DFT results

When Rb2BaCd2S4 [C2/m] is calculated with mBJ, the calculated VBM–CBM gap is 3.25 eV. We ran HSE on a (100)-oriented surface of InLaOSe$_{2}$ [P4/nmm] (d$_{slab}$ = 8.2 Å) and found that its ionization potential (IP) is 5.22 eV. When LaNi2O4 [I41/a] is calculated with HSE, the calculated maximum gap around the Fermi energy is 0.466 eV, the calculated E$_{LUMO}$ − E$_{HOMO}$ is 0.032 eV and the maximum spin magnetic moment on a single atom is 0.516 μB. When a (100)-oriented surface of Zr$_{8}$Au intermetallic [I4/mmm] (d$_{slab}$ = 14.3 Å) is calculated with GGA-PBEsol, the vacuum work function is 3.45 eV. When O$_{F}$ in F$_{2}$Hg$_{3}$S$_{2}$ [I2$_{1}$3] (O doping level: 6.25%) is calculated with PBEsol+D3, the total spin magnetic moment of the cell is 1 μB and the maximum spin magnetic moment on a single atom is 0.484 μB. We ran HISS on a (100)-oriented surface of lanthanum iron aluminum oxide (La$_{2}$FeAlO$_{6}$) [I4/m] (d$_{slab}$ = 8.1 Å) (remark: not the ground state) and found that its ionization potential (IP) is 7.13 eV. We ran GGA-PBEsol on Mg2Pb3Se3S2 [Imm2] and found that its hole conductivity effective mass (directional harmonic mean) is 0.292 m_e and its median optical transition energy is 3.178 eV. We ran BEEF-vdW on Zr6FeCo5 [Cmmm] and found that its calculated VBM–CBM gap is 0.00 eV. When Mo substituting for Ti (next to 12 Nb and 2 Ti) in Ti3Nb13 [Amm2] (1 in 6) is calculated with r²SCAN, the near-Fermi-level density of states (DOS, window half-width ≈ 0.4 eV) is 1.378 states/eV per atom. When neutral V$_{K}$ in HfK$_{2}$O$_{6}$Po [Fm$\bar{3}$m] (30-site supercell, all Δμ = 0 relative to the elemental phases) is calculated with r²SCAN+D3(BJ), the formation energy E$_{f}$ is 5.51 eV. When a (010)-oriented surface of WRh$_{5}$ intermetallic [Amm2] (d$_{slab}$ = 8.2 Å) is calculated with HSE, the near-Fermi-level density of states (DOS, window half-width ≈ 0.2 eV) is 0.780 states/eV per atom. We ran GGA-PBEsol on neutral V$_{F}$ in BiFO$_{2}$Pb [P2$_{1}$/m] (30-site supercell, all Δμ = 0 relative to the elemental phases) and found that its formation energy E$_{f}$ is 4.50 eV. We ran r²SCAN on calcium molybdenum tungsten oxide (Ca$_{2}$MoWO$_{8}$) [P2/c] and found that its avg. distance from Mo to its 4 NNs is 1.781 Å. When a (110)-oriented surface of FeSi-type AlPd (d$_{slab}$ = 3.4 Å) is calculated with r²SCAN, the vacuum work function is 4.48 eV. We ran SevenNet-l3i5 (machine-learned potential) on Rh$_{2}$Pd$_{13}$ intermetallic [P$\bar{1}$] (remark: without LO-TO splitting) and found that its highest phonon wavenumber at q = 0 (without LO–TO splitting) is 191 cm⁻¹. When Hf2Zr4GaSb2 [Amm2] is calculated with PET-MAD-S 1.6 (machine-learned potential), the bulk elastic modulus is 106 GPa. We ran HSE12+SOC on Sn$_{Y}$ in AlB2-type Si$_{2}$Y (1 out of 8) and found that its near-Fermi-level density of states (DOS, window half-width ≈ 0.4 eV) is 0.418 states/eV per atom. We ran HSE on Pd2AuCu3 [P4/mmm] and found that its near-Fermi-level density of states (DOS, window half-width ≈ 0.2 eV) is 0.178 states/eV per atom. We ran GGA-PBEsol on a (100)-oriented surface of Cl$_{2}$Fr$_{4}$O [I4/mmm] (d$_{slab}$ = 11.6 Å) and found that its ionization potential (IP) is 2.19 eV. We ran r²SCAN+D3(BJ) on HNaSe [Ama2] and found that its calculated maximum gap around the Fermi energy is 3.155 eV and its calculated E$_{LUMO}$ − E$_{HOMO}$ is 3.155 eV. We ran r²SCAN on Ga$_{2}$SSi [I$\bar{4}$2d] and found that its lattice parameter along the a axis is 5.535 Å and its unit-cell parameter c is 11.24 Å. We ran HSE on neutral Al$_{Cu}$ (site 1 of 2) in copper aluminum sulfide (Cu$_{3}$AlS$_{4}$) [I$\bar{4}$2m] (40-atom supercell) and found that its near-Fermi-level density of states (DOS, window half-width ≈ 0.4 eV) is 0.463 states/eV per atom. When Ti$_{Sb}$ in tetradymite-type Sb$_{2}$SeTe$_{2}$ (1 out of 14) is calculated with mTASK, the calculated maximum gap around the Fermi energy is 0.459 eV and the calculated E$_{LUMO}$ − E$_{HOMO}$ is 0.000 eV. As measured, undoped Sb2SeTe2 (R-3m) has a band gap of 0.34 eV (296 K, optical transmission). When neutral O$_{i}$ in vanadium tungsten tantalum sulfide (VW$_{2}$TaS$_{8}$) [P3m1] (36-atom supercell) is calculated with GGA-PBEsol, the near-Fermi-level density of states (DOS, window half-width ≈ 0.4 eV) is 0.317 states/eV per atom, the spin polarisation in the vicinity of the Fermi level is -12.79 %, the total spin magnetic moment of the cell is 2.601 μB and the maximum spin magnetic moment on a single atom is 1.050 μB.